DFT results

Calculations on MgCdSeTe (Pmm2) (on the lattice of MgZnSeTe) with r²SCAN (remark: without LO-TO splitting) yield a top zone-centre optical mode of 327 1/cm.
Calculations on Zn3SeTe2 (C222) with AM05 yield a directionally averaged hole effective mass (harmonic mean) of 0.197 m_0.
Calculations on CuScNF (P3m1) with BLYP (remark: doubtful) yield a directionally averaged hole effective mass (harmonic mean) of 5.692 m_0.
With GFN1-xTB (tight binding), we obtain for the aluminum gallium arsenide AlGaAs₂ (F4̄3m) a relative energy vs. P4̄m2 ordering of 5.024 meV/atom.
Calculations on Ga₂AsBi (P4̄m2) with r2SCAN+D3(BJ) (remark: doubtful: it includes the strain energy of another functional's geometry) yield a ΔE (vs. P3m1 phase) of -22.80 meV/atom.
Calculations on the Be-Co compound Be₁₂Co (I4/mmm) (-1% biaxial strain in the (001) plane) with PET-OMat-S (machine-learned potential) yield a volume of 7.9 Å³/atom.
Calculations on the gold zinc tin sulfide Au₂ZnSnS₄ (I4̄2m) with PBEsol yield a formation energy per atom of -0.25 eV per atom.
With PBEsol, we obtain for monoclinic HfO2 (P21/c) (+1% biaxial strain in the (010) plane, other dimensions held) a directionally averaged hole effective mass (harmonic mean) of 2.365 m_0, a strain energy Es of 2.597 meV/atom and a mean biaxial stress (tension positive) of 4.138 GPa.
With PBE, we obtain for the sodium lanthanum vanadium oxide NaLaVO₄ (I4mm) (+3.6% shear strain between [001] and [100]) a D(E) averaged from about 0.2 eV below to about 0.2 eV above EF of 0.505 states/eV per atom, a spin polarisation near the Fermi level of 86.87 %, a maximum local spin moment of 0.703 μB, a strain energy Es of 2.910 meV/atom and a shear stress τ of 2.046 GPa.
Calculations on the lanthanum gold antimonide LaAuSb₂ (P4/nmm) with PET-OMat-S (machine-learned potential) yield a volume of 26.5 Å³/atom. In experiments on it, the volume is 25.66 Å³/atom (diffraction).
Calculations on hcp Re (P6₃/mmc) with r²SCAN (remark: without LO-TO splitting) yield a top zone-centre optical mode of 114 1/cm.
Calculations on LiSbSe2 (Cm) with PBE (remark: doubtful: it includes the strain energy of another functional's geometry) yield a formation energy per atom of -0.62 eV per atom.
With PBEsol, we obtain for the barium bismuth tantalum oxide Ba₂BiTaO₆ (C2/m) (+1% biaxial strain in the (001) plane) a calculated bandgap of 2.53 eV. In the lab, Ba2BiTaO6 (R-3) shows a band gap of 3.2 eV (film, 40 nm, optical absorption).
With r2SCAN+D3(BJ), we obtain for Sb₂STe₂ (Cm) a shortest Sb–X distance (X in the first shell) of 2.462 Å and a maximum first-shell bond length around antimony of 3.222 Å.
With MACE-MPA-0 (machine-learned potential), we obtain for HfZr₂CN₂ (I4mm) (+0.8% biaxial strain in the (001) plane) a strain energy Es of 2.708 meV/atom and a mean biaxial stress (tension positive) of 4.357 GPa.
Calculations on Mg₂SnSiSb₄ (I4̄) with SevenNet-0 (machine-learned potential) yield a second-order elastic constant C44 of 11.75 GPa.
Calculations on the sodium lithium gallium selenide NaLiGa₂Se₄ (C222₁) (+1.5% uniaxial strain along [010]) with r2SCAN+D3(BJ)-ATM yield an average electron effective mass of 0.30 m_0.
Calculations on TaSbO5 (Pm) with PBE yield a shortest Sb–X distance (X in the first shell) of 1.933 Å.
With WC, we obtain for ScAl3O6 (Cm) (+3.6% biaxial strain in the (100) plane) a volume of 10.6 Å³/atom.
Calculations on a sheet of tungsten sulfide WS₂ (-1% biaxial strain in its plane) with GFN1-xTB (tight binding) yield a strain energy Es of 2.653 meV/atom and an average in-plane stress σ2D (+ tensile, − compressive) of -1.457 N/m.
Calculations on the Co-Ni-Cu-Al compound Co₂NiCu₂Al₅ (P4mm) (-0.75% biaxial strain in the (001) plane) with SevenNet-l3i5 (machine-learned potential) yield a strain energy Es of 0.433 meV/atom and a mean biaxial stress (tension positive) of -0.748 GPa.
Calculations on the W-Mo compound W₂Mo (Cmme) (+2.4% biaxial strain in the (001) plane) with PET-MAD-S 1.6 (machine-learned potential) yield a volume of 16.4 Å³/atom.
With PBE, we obtain for the tantalum oxide Ta₂O₅ (Cmmm) a directionally averaged hole effective mass (harmonic mean) of 2.232 m_0.
With PBE, we obtain for δ1-MoN (remark: doubtful: it includes the strain energy of another functional's geometry) a ΔE (vs. P63mc phase) of 97.26 meV/atom.